DFT results

According to r2SCAN+rVV10, tetragonal zirconium silicon telluride in P4/nmm, No. 129 has a magnetic moment of 0.00 μ_B/atom.
At the r2SCAN meta-GGA level, post-titanite CaGe2O5 shows a theoretical energy band gap of 3.77 eV.
Experimentally, OsAl (Pm-3m) has a superconducting temperature of 0.39 K. At the Eliashberg theory (on r2SCAN's linear response, with PBEsol's spin-orbit correction) level, CsCl-type OsAl shows an electronic heat capacity coefficient calculated with r2SCAN, after any correction for spin-orbit interaction of 4.19 mJ/(mol K²), an anisotropic Eliashberg Tc with the r2SCAN functional (incl. SOC correction, if any) of 0.8 K, a dimensionless e-ph coupling constant of 0.46, a superconducting critical temperature T_c from the isotropic Eliashberg equations of 0.7 K, a clean-limit λ_L (r2SCAN, SOC-corrected where applicable) of 30 nm and a ξ_0 (clean limit, r2SCAN + any SOC correction) of 925 nm.
According to HSE06 hybrid DFT, tetragonal Rb4Ni3F10 in I4/mmm, No. 139 has a Λ at κ_cum/κ_L = 0.5 (HSE06 phonon BTE, 300 K) of 17.9 nm and a proportion of heat-carrying phonon scattering due to 4-phonon interactions at 300 K (Peierls-Boltzmann equation, HSE06 hybrid functional) of 10.1 %.
At the r2SCAN meta-GGA level, the (103) surface plane of tetragonal MgHgZn2S4 in I-42m, No. 121 shows an E_surf of 0.61 J m⁻².
According to r2SCAN+rVV10, the (110) surface plane of wurtzite-derived Zn3MoN4 has an E_surf of 1.25 J m⁻².
According to r2SCAN meta-GGA, tetragonal CaPd2Au4 in I4/mmm, No. 139 has a volume of 18.5 A^3/atom.
At the Boltzmann equation in r2SCAN level, monoclinic ScGa3N4 in Cm, No. 8 shows a relative coherence contribution to the lattice thermal conductivity at 300 K (BTE, r2SCAN) of 0.00 %, a max-to-min anisotropy ratio of the phonon thermal conductivity at 300 K from r²SCAN BTE calculations of 1.50, a minimum over directions of the lattice thermal conductivity κ_l at 300 K from r2SCAN Boltzmann transport of 54.31 W/(m·K), a mean phonon Γ/ω at 300 K (r2SCAN BTE) of 0.40 % and an isotropic average of the lattice thermal conductivity at 300 K at the r2SCAN level of 65.8 W/(m·K).
At the r2SCAN+rVV10 level, BiMg2VO6 in Cmcm shows a theoretical energy band gap of 3.69 eV.
According to HSE06 hybrid DFT, YAl7N8 in Cm has a theoretical band gap with SOC of 4.56 eV, a calculated density of 3.60 g/cm^3 and a decomposition energy (negative if stable) of 150 meV atom⁻¹.
At the r2SCAN+rVV10 level, orthorhombic MnIn2F6 in Imma, No. 74 shows a volume of 18.3 A^3/atom.
At the phonons at Γ and the response to a field (r2SCAN+rVV10) level, dolomite-type MgSn(BO3)2 shows a static dielectric constant used in AMSET of 8.0 and an effective polar phonon energy of 71 meV.
According to HSE06 hybrid DFT, GaGeO3 in P-31m has a 300 K lattice thermal conductivity (LTC) along a from the Peierls–Boltzmann equation using HSE06 of 28.71 W/(m·K), a lattice thermal conductivity along the b axis at 300 K from the Boltzmann transport equation with HSE06 of 28.71 W/(m·K), a BTE-predicted c-direction phonon thermal conductivity κ_ph at 300 K in HSE06 of 20.26 W/(m·K), a Λ at κ_cum/κ_L = 0.5 (HSE06 phonon BTE, 300 K) of 187.8 nm, a directionally averaged lattice thermal conductivity κ_L of the isotopically pure crystal at 300 K from the HSE06 phonon BTE of 26.39 W/(m·K) and a proportion of heat-carrying phonon scattering due to 4-phonon interactions at 300 K (Peierls-Boltzmann equation, HSE06 hybrid functional) of 3.1 %.
At the HSE06 hybrid DFT level, rhombohedral Mg2CdWO6 in R3, No. 146 shows a theoretical minimum vertical gap between the valence and conduction bands of 4.39 eV.
At the r2SCANh level, orthorhombic AgCu2SbS4 in Pmn21, No. 31 shows an E_f of -0.29 eV per atom.
According to r2SCAN+rVV10, orthorhombic Ta4BTe8 in Pbam, No. 55 has a ħω_p,a of 0.78 eV, a b-axis plasma energy ħω_p of 0.96 eV, a ħω_p,c of 2.97 eV and a plasma frequency maximized over polarization directions of 2.97 eV.
At the r2SCAN, with independent particles level, orthorhombic Sr2Au3Zn2 in Cmcm, No. 63 shows an optical constant k of the film at 365 nm of 2.12 and a Re(ñ) of the film at 365 nm of 1.45.
At the r2SCAN+rVV10 with the gap of HSE06, with independent particles level, monoclinic Cu2B2SeS3 in C2, No. 5 shows a largest principal refractive index at 1550 nm of 2.80.
Experimentally, Sr2YTaO6 (P21/c) has a volume of 14.04 Å³/atom (293 K, diffraction). According to HSE06 hybrid DFT, tetragonal strontium yttrium tantalate in I4/m, No. 87 has a volume of 14.1 A^3/atom.
At the HSEsol level, orthorhombic Rb2AgTaS4 in Fddd, No. 70 shows a theoretical minimum vertical gap between the valence and conduction bands of 3.50 eV, a theoretical band gap with SOC of 3.46 eV, a calculated density of 4.17 g/cm^3 and a decomposition energy (negative if stable) of -7 meV atom⁻¹.
According to PBEsol, with HSE06's band energies, BaHfN2 in P4/nmm has a momentum relaxation time τ_m for holes of 15 fs, a hole mobility μ_h along the tetragonal, trigonal or hexagonal c axis of 13 cm2/V·s, a μ_h (best axis, full matrix elements) of 52 cm2/V·s, a thermopower magnitude at a hole density of 10¹⁸ cm⁻³ from the same model of 470 μV/K, a valence-band DOS mass m*_DOS based on HSE06 band energies of 0.94 m0 and an ab-plane electron mobility μ_e for tetragonal, trigonal or hexagonal symmetry of 130 cm2/V·s.
At the DFT (PBEsol) level, scheelite-type hafnium germanate shows a self-trapped hole (STH) rms radius of 2.11 Å and a polaron-equation E_ST for holes of 0.44 eV.
At the self-consistent phonons (a learned potential corrected by r2SCAN, on DFT's structure as the potential relaxed it when warm) level, rhombohedral MgSn(CO3)2 in R-3, No. 148 (temperature: 300) shows a lowest static mode wavenumber in the superlattice at 300 K from SCPH using an r2SCAN-corrected machine-learned force field of 29 cm-1, a lowest static phonon frequency among unit-cell-doubling modes at 300 K from SCPH using an r²SCAN-corrected interatomic potential of 29 cm-1, a static SCPH frequency of the lowest zone-center optical mode at 300 K using an r2SCAN-corrected MLIP of 82 cm-1, a lowest optical ω_static(Γ), if polar (SCPH, 300 K, r2SCAN-corrected MLP) of 82 cm-1, a degree of anharmonicity at 300 K with zero-point vibrations included (SCPH, ML potential corrected to r2SCAN) of 0.25 and a mean atomic volume at 300 K by SCPH with an r²SCAN-corrected machine-learned force field of 11.59 A^3/atom.
At the r2SCAN meta-GGA level, monoclinic Ag2Mo3Te3O16 in C2, No. 5 shows an E_f of -1.47 eV per atom.
At the optB86b-vdW level, rhombohedral LaThN2 in R-3m, No. 166 shows a magnetic moment of 0.00 μ_B/atom.
At the r2SCAN meta-GGA level, ZrVW in Imma (remark: the magnetic order is undecided) shows a max. atomic moment of 0.39 Bohr magnetons, a volume magnetization μ_0M of 0.00 T, an absolute spin polarisation at the Fermi level of 0.00 % and a ferromagnetic stabilization energy relative to the lowest competing magnetic order of -2 meV per magnetic atom.
According to r2SCAN meta-GGA, Ba2NiRuO6 in P63/mmc has a G of 60 GPa and a Young's modulus (Y) of 153 GPa.
According to r2SCAN meta-GGA, tetragonal LiY4Ni3 in I4/mmm, No. 139 has a bulk modulus K of 69 GPa.
According to HSE06 hybrid DFT, ErAgTe2 in P-421m (temperature: 300) has a BTE-predicted c-direction phonon thermal conductivity κ_ph at 300 K in HSE06 of 1.22 W/(m·K).
At the the Boltzmann equation for a metal (r2SCAN, scaled by Ziman's formula, with PBEsol's spin-orbit correction) level, rhombohedral TaMo2C2 in R-3m, No. 166 shows a phonon-limited resistivity at 77 K from the Ziman formula (r2SCAN, including any spin-orbit correction) of 3.74 μΩ cm.
According to HSEsol, monoclinic barium disulfide in C2/c, No. 15 has an E_f of -1.63 eV per atom.
According to r2SCAN meta-GGA, Fe2Co3Al in Cmmm has an E_f of -0.32 eV per atom.